First-principles data

According to GGA-PBE, rhodium(III) oxide hydroxide (Pmn2₁, no. 31) has a density of 6.69 g/cm³, an energy above competing phases of -9 meV/atom and a cohesive energy of 4.41 eV/atom.
At the r²SCAN+D4 level, Cl₅O₂S₂ (P1, no. 1) shows a calculated band gap of 2.65 eV.
According to r²SCAN+U, caesium silver iron chloride double perovskite has a magnetic moment of 0.00 μB/atom.
According to GGA-PBE, CuNiTi₂ (Pmmn, no. 59) has a magnetic moment of 0.00 μB/atom.
At the r²SCAN level, ScRh3C (Pm-3m) shows a density of 9.01 g/cm³, an energy above competing phases of 75 meV/atom, a cohesive energy of 6.14 eV/atom and a states at Fermi level of 0.09 per eV per atom.
At the r²SCAN level, MnPb8O (Pmmn) shows a density of 10.31 g/cm³, an energy above competing phases of 66 meV/atom, a cohesive energy of 3.18 eV/atom and a states at Fermi level of 0.43 per eV per atom.
According to r²SCAN+U, CuMnO₆V (P2₁/m, no. 11) (remark: the magnetic order is undecided) has a largest atomic moment of 2.61 μB, a magnetisation of 0.33 T and a lead of parallel spins over the best other order of 0.0 meV per magnetic atom.
According to r²SCAN, Ba7Sb2 (P4/mmm) (no spin) has a volume of 51.7 Å³/atom.
At the r²SCAN level, O₆RbTaTe (Imma, no. 74) shows a density of 5.99 g/cm³, an energy above competing phases of -85 meV/atom and a cohesive energy of 5.26 eV/atom.
At the r²SCAN level, CuF₆Tl₃ (C2/m, no. 12) shows a largest atomic moment of 1.11 μB, a magnetisation of 0.00 T and a lead of parallel spins over the best other order of -45 meV per magnetic atom.
According to r²SCAN, CuKNpS₃ (Cmcm, no. 63) has a largest atomic moment of 2.98 μB and a magnetisation of 0.24 T.
At the r²SCAN level, BCo₂Nb (P2₁/c, no. 14) shows a magnetic moment of 0.00 μB/atom.
According to r²SCAN+rVV10, caesium calcium chloride (P6₃/mmc, no. 194) has a density of 2.95 g/cm³, an energy above competing phases of 18 meV/atom and a cohesive energy of 4.06 eV/atom. As measured, CsCaCl3 (Pm-3m) has a density of 2.9 g/cm³.
According to r²SCAN+rVV10, K2C2O4 (Pbam) has a magnetic moment of 0.00 μB/atom.
At the r²SCAN level, F₃IPb₂ (Cmcm, no. 63) shows a density of 6.72 g/cm³, an energy above competing phases of 40 meV/atom and a cohesive energy of 3.67 eV/atom.
At the r²SCAN level, Cu4SnS5 (I-4) shows a formation energy of -0.41 eV/atom.
According to r²SCAN+U, AuCrF₆K₂ (P3̄m1, no. 164) has a density of 4.12 g/cm³ and an energy above competing phases of 191 meV/atom.
According to r²SCAN, CoGeIrMn (R3̄m, no. 166) has a volume of 12.9 Å³/atom.
At the r²SCAN level, AcPtSi (I41md) shows a volume of 23.8 Å³/atom.
According to r²SCAN+U, tripotassium hexafluorocobaltate (Cmmm, no. 65) has a calculated least direct gap of 2.49 eV.
At the r²SCAN level, Mn₂O₆Se (C2, no. 5) shows a volume of 11.5 Å³/atom.
According to r²SCAN+U, SrMnCl4 (I41/a) has a volume of 26.5 Å³/atom.
At the r²SCAN+U level, iron(III) oxide-hydroxide (Pca2₁, no. 29) shows a magnetic moment of 0.00 μB/atom.
According to r²SCAN+U, KFeO2 (P6322) has a largest atomic moment of 3.63 μB, a magnetisation of 0.00 T and a lead of parallel spins over the best other order of -358 meV per magnetic atom. In the lab, KFeO2 (Pbca) shows an ordered moment of 3.91 μB (for Fe).